With HSE06, we obtain for BaCuScS3 [Cmcm, no. 63] a theoretical least direct gap of 2.04 eV and a density of 4.43 g/cm³. As measured, it has a band gap of 2.06 eV (powder, diffuse reflection spectroscopy).
With r²SCAN, we obtain for CaMn3CoB [P6/mmm, no. 191] a theoretical band gap of 0.00 eV.
With r²SCAN, we obtain for LaCu4Zn2 [I4/mmm, no. 139] an energy of formation of -0.20 eV per atom.
Calculations on FeOsSi2 [P4/mmm, no. 123] with r²SCAN yield a density of 10.86 g/cm³, an energy above competing phases of 122 meV/atom, a cohesive energy of 5.78 eV/atom and a states at Fermi level of 0.18 per eV per atom.
With HSE06, we obtain for CuCN [R3m, no. 160] a theoretical least direct gap of 4.82 eV and a density of 2.15 g/cm³. Experiment gives CuCN (phase not stated) a density of 2.9 g/cm³ (given as specific gravity).
With r2SCAN+U, we obtain for BaCo2O4 [Imm2, no. 44] a largest atomic moment of 2.69 μB, a magnetisation of 0.00 T and a lead of parallel spins over the best other order of -273 meV per magnetic atom.
With PBE, we obtain for Ti3GaB4 [P-6m2] a volume of 10.7 Å³ per atom.
With r2SCAN+rVV10, we obtain for Cs2AuBr4 [Cmmm, no. 65] a density of 4.92 g/cm³, an energy above competing phases of 45 meV/atom and a cohesive energy of 2.89 eV/atom.